{"compound": "(310)-oriented PtPb₂ surface", "space_group": "I4/mcm", "method": "GGA-PBEsol", "surface formation energy [J m-2]": 0.57}
{"compound": "ordered Mg₀.₅Cd₀.₅SnP₂", "space_group": "I4̄", "method": "r²SCAN", "modulus of rigidity (G) [GPa]": 30, "E-modulus [GPa]": 79}
{"compound": "Sc₂ThN₃", "space_group": "P3̄m1", "method": "r²SCAN", "magnetic moment per atom [μB per atom]": 0.00}
{"compound": "knebelite (MnFeSiO₄)", "method": "HSE06, on the structure from r2SCAN+U, of the electrons alone, at long wavelengths", "refractive index": 1.817, "birefringence": 0.041, "expt.": "refractive index 1.8 (olivine, at 589 nm, least principal value)"}
{"compound": "(111)-oriented C54 titanium disilicide surface", "method": "r²SCAN", "surface formation energy [J m-2]": 1.62}
{"compound": "Dy₆WO₁₂", "space_group": "R3̄", "method": "HSE", "remark": "4f levels left out", "calculated Eg [eV]": 4.42}
{"compound": "(213)-oriented LiPd₂Tl surface", "space_group": "I4/mmm", "method": "r²SCAN", "work function Φ [eV]": 3.81}
{"compound": "Nb₃V", "space_group": "Cmcm", "method": "r²SCAN", "heat of formation [eV per atom]": 0.03}
{"compound": "Ba₇W₁₆AsO₄₈", "space_group": "P1", "method": "r2SCAN+U", "B0 [GPa]": 78}
{"compound": "(101)-oriented WSi surface", "space_group": "P4/nmm", "method": "r²SCAN", "work function Φ [eV]": 4.83}
{"compound": "Ca₂ZnO₃", "space_group": "Cmc2₁", "method": "a hybrid's calculation of manganese's light (HSE06 ΔSCF on r2SCAN+U's structure, scaled to measurement)", "photon energy of Mn(II) emission [eV]": 1.71}
{"compound": "BaCaBi", "space_group": "I4/mmm", "method": "r2SCAN+rVV10", "V/N [A^3/atom]": 37.1}
{"compound": "6H-SiC", "space_group": "P63mc", "method": "the Bethe-Salpeter equation (on r2SCAN's bands)", "lowest singlet exciton binding energy from the Bethe–Salpeter equation [eV]": 0.139, "energy of the first non-dark singlet exciton relative to the lowest singlet [meV]": 139, "ΔEST [meV]": 5.0, "expt.": "exciton binding energy 60 meV, or 0.06 eV (6H, approximate value)"}
{"compound": "InGeTe₃", "space_group": "P3̄1m", "method": "rev-vdW-DF2", "magnetic moment per atom [μB per atom]": 0.00}
{"compound": "(110)-oriented ScTa₄C₄ surface", "space_group": "I4/m", "method": "r²SCAN", "surface formation energy [J m-2]": 2.50}
{"compound": "HfZr₃N", "space_group": "Pmn2₁", "system": "interstitial Zn atom", "method": "r²SCAN", "E_bind (single Zn interstitial) [eV]": -1.61, "insertion voltage for a single Zn atom [V]": -0.81, "relaxation volume Ω_rel of an interstitial zinc atom [Å^3]": 20.2, "Zn-induced change in net cell magnetic moment (one atom added) [Bohr magnetons]": 0.00}